LaSb2 in P2_1/c, no. 14 was studied in WC (remark: doubtful: it includes the strain energy of another functional's geometry), where its formation energy from the elements equals -0.87 eV/atom. When LaSb2 (Cmce) is measured, the formation enthalpy is -276 kJ/mol, or -0.954 eV/atom (300 K, direct-reaction isoperibol calorimetry).